MgS (space group P63mc); GGA-PBE; calculated energy gap 3.4 eV
Rb2PtC2 (space group #164), fixed K2PtC2 cell; HSE06@PBE; calculated energy gap 2.0 eV
wurtzite GaAs (space group #186); HSE; calculated energy gap 1.3 eV; vs lab value: GaAs (phase not stated): band gap = 1.4 eV (cesiated surface)
anduoite (RuAs2); HSE; calculated energy gap 1.1 eV; vs lab value: band gap = 0.69 eV (powder, temperature-dependent resistivity)
GeSi2N4 (space group #6); HSE06@PBE; calculated energy gap 5.2 eV
B2NP (space group Cm); r²SCAN; calculated energy gap 0.3 eV
Sn2SSe3 (space group #10), +2.4% isotropic strain within the (001) plane; HSE06@PBE; calculated energy gap 0.9 eV
orthorhombic GeS (space group #62); rev-vdW-DF2; calculated energy gap 1.1 eV; vs lab value: band gap = 1.65 eV (orthorhombic, direct)
SrTiO3 (space group #99); r2SCANh; calculated energy gap 3.1 eV; vs lab value: SrTiO3 (perovskite): band gap = 3.2 eV (n-type anode, band-gap light photon energy)
Cu2ZrP2 (space group #164), +2.4% strain along [0001], no Poisson relaxation; PBEsol+SOC; calculated energy gap 0.0 eV
Ge2SSe3 (space group #5), ε_[001] = -0.8%, uniaxial; HSE06@PBE; calculated energy gap 2.6 eV
chalcopyrite MgSiP2, -1.5% isotropic strain within the (001) plane; GGA-PBE; calculated energy gap 1.5 eV; vs lab value: unstrained MgSiP2 (chalcopyrite, I-42d): band gap = 2.34 eV (UV-vis-NIR transmittance)
InGa2P2Sb (space group Imm2); revPBE+D3(BJ) (remark: doubtful: the gap is so narrow that the bands may be crossed or inverted); calculated energy gap 0.1 eV
Ni2GeSi (space group #31), +1.5% isotropic strain within the (001) plane; GGA-PBE; calculated energy gap 0.0 eV
Li2CuO2 (space group #71); GGA-PBEsol; calculated energy gap 0.0 eV
W2Te3S, 2D sheet; GGA-PBE; calculated energy gap 1.2 eV